First-principles data

With rev-vdW-DF2, we obtain for C(P) in BP (P6_3/mmc) (site fraction 1/18) a theoretical gap between the highest occupied and lowest unoccupied levels of 0.000 eV.

With PBE, we obtain for Sb substituting for Cr in a sheet of CrMn2O6 (1 in 4) a total spin magnetic moment of the cell of 31 μ_B and a maximum site-projected spin moment of 2.848 μ_B.

Calculations on the (10-10) face of molybdenum thallium telluride (Mo3TlTe3) (P6_3/m) (8.4 Å thick film) with PBE yield a mean nearest-neighbour distance of 2.827 Å, a film thickness t from the outermost nuclear positions of 6.003 Å and a shortest interatomic distance of 2.658 Å.

Calculations on neutral antisite vanadium on the Re sublattice in vanadium rhenium tantalum oxide (VRe2TaO8) (Cmmm) (24-atom supercell, referenced to the pure elements) with LDA (remark: doubtful: it includes the strain energy of another functional's geometry) yield a formation energy E_f of -2.7 eV.

With LDA, we obtain for the (001) surface of IrCoSi2 (P21) (9.2 Å film) (remark: doubtful: it includes the strain energy of another functional's geometry) an E_surf of 2.1 J/m2.

With PET-OMat-S+D3(BJ) (machine-learned potential), we obtain for a 2D sheet of platinum sulfide (PtS2) (P-3m1) (1 layer thick) (remark: without LO-TO splitting) a highest optical phonon frequency at Γ of 334 cm⁻¹.

With PBEsol, we obtain for a neutral Ir interstitial in fcc Ir (Fm-3m) (27-atom cell, from the pure elements) (remark: doubtful) a formation energy E_f of 11.8 eV.

Calculations on CdGa2S4 (Ama2) with r2SCAN+D3(BJ) (remark: doubtful: it includes the strain energy of another functional's geometry) yield a formation energy per atom of -0.9 eV per atom.

With PBEsol, we obtain for neutral V(As) in Ga2NAs (P3m1) (36-atom supercell, referenced to the pure elements) a formation energy E_f of 0.2 eV.

Calculations on ferroelectric LiTaO3 with r2SCAN yield a cell volume per atom of 11 Å^3/atom. Experimentally, LiTaO3 (R3c) has a volume of 10.57 Å³/atom (293 K, diffraction).

With PBE, we obtain for Na3AuO (Pm-3m) a B0 of 37 GPa.

With PBE, we obtain for TaVTe4Se4 (P2) a ρ_calc of 6.765 g/cm3, a mean nearest-neighbour distance of 2.703 Å, an a of 6.239 Å, a lattice constant b of 6.273 Å, a lattice constant c of 6.637 Å and a conventional-cell β of 90.29 °.

Calculations on the (100) face of CoCu2 intermetallic (C2/m) (6.1 Å thick film) with RPBE yield a near-Fermi-level density of states (DOS, window half-width ≈ 0.2 eV) of 0.987 states/eV per atom, a spin polarization around the Fermi energy of -66.34 % and a maximum site-projected spin moment of 1.551 μ_B.

Calculations on titanium niobium nitride (Ti3NbN4) (P4/mmm) with PBEsol yield a near-Fermi-level density of states (DOS, window half-width ≈ 0.4 eV) of 0.452 states/eV per atom.

Calculations on the (11-20) face of yttrium scandium aluminum nitride (YScAlN3) (P3m1) (4.8 Å thick film) with PBE yield an EA of 2.5 eV.

Calculations on the (010) Ga3PAsSb surface (Imm2) (8.1 Å thick film) with PBEsol yield an EA of 4.1 eV.

With LAK, we obtain for the (0001) corundum-type In2O3 surface (7.3 Å thick film) (remark: doubtful: it includes the strain energy of another functional's geometry) an E_surf of 1.4 J/m2.

With PBE0@PBE, we obtain for lanthanum tantalum oxide (LaTaO4) (C2/c) a theoretical Eg (direct) of 6.795 eV.

Calculations on CrCoCu intermetallic (Imm2) with PBE yield a near-Fermi-level density of states (DOS, window half-width ≈ 0.2 eV) of 0.994 states/eV per atom and a mean magnitude of the group velocity on the Fermi surface of 2.393 10⁵ m/s.

With r2SCAN, we obtain for neutral Si(i) in SnSi3Ge4 (P-4m2) (32-atom supercell, referenced to the pure elements) a formation energy E_f of 4.1 eV.

With PET-OMat-S (machine-learned potential), we obtain for PtNiGeSi (P21/m) a formation energy per atom of -0.5 eV per atom.

With LDA, we obtain for indium aluminum gallium oxide (In2AlGaO6) (Cm) a mixing energy relative to InGaO3 and InAlO3 in the Cm structure of -8.215 meV per atom.

With PBE+D3(BJ), we obtain for 2H-WSSe (P6_3mc) a formation energy per atom of -0.8 eV per atom.

With MACE-MPA-0 (machine-learned potential), we obtain for the (11-20) TiNbCN surface (R3m) (6.2 Å thick film) an E_surf of 2.5 J/m2.